Simulation summary

Formula	Symmetry	System	Functional	Remark	Result	measured
RbFeGaF6	Imma	-	PBE+U	-	volume 16.0 Å³ per atom	-
TiO2	P6222	-	MS2	doubtful	hole mass (harmonic mean over directions) 1.770 m_e	TiO2 (anatase, I41/amd): hole mass 0.8 m_e (298 K)
V2Ga3As3	R32	-	GGA-PBEsol	-	formation energy -0.04 eV per atom	-
Co6MgGe3Si3	P-6m2	-1.2% biaxial strain in the (0001) plane	GGA-PBE	-	strain normal to the (0001) plane 0.515 %	-
ordered W0.5Mo0.5SSe	P-6m2	-	PBEsol+D3(BJ)-ATM	-	formation energy -0.86 eV per atom	-
Nb	Im-3m	-	GFN1-xTB (tight binding)	-	longitudinal speed of sound in a polycrystal 4.265 km/s; transverse speed of sound in a polycrystal 2.109 km/s; elastic Debye temperature 263.7 K	longitudinal speed of sound 4.92 km/s (polycrystal, 293 K), transverse speed of sound 2090 m/s, or 2.09 km/s, Debye temperature 275 K (compiled low-temperature limit)
Pb2Ni3Pt3	P-4m2	-	r2SCAN+rVV10	-	calculated band gap 0.00 eV	-
ordered ZnS0.5Se0.5	Cm	-	PET-OMat-S (machine-learned potential)	-	volume 21.9 Å³ per atom	-
Ag3Ni	P4/mmm	-	DFT-LDA	-	volume 14.7 Å³ per atom	-
SnMgO2	P4mm	-	HSE06@PBE	-	calculated band gap 2.42 eV	-
Mo4Ag	Fmmm	+3% uniaxial strain along [010], other dimensions held	GGA-PBE	-	calculated band gap 0.00 eV	-
NiFe3Si	P213	+3.6% biaxial strain in the (001) plane, other dimensions held	GGA-PBEsol	-	density of states within about 0.4 eV of the Fermi level 0.928 states/eV per atom; spin polarisation near the Fermi level -33.44 %; largest spin moment on one atom 2.350 μB; mean in-plane stress, positive in tension 13.38 GPa	-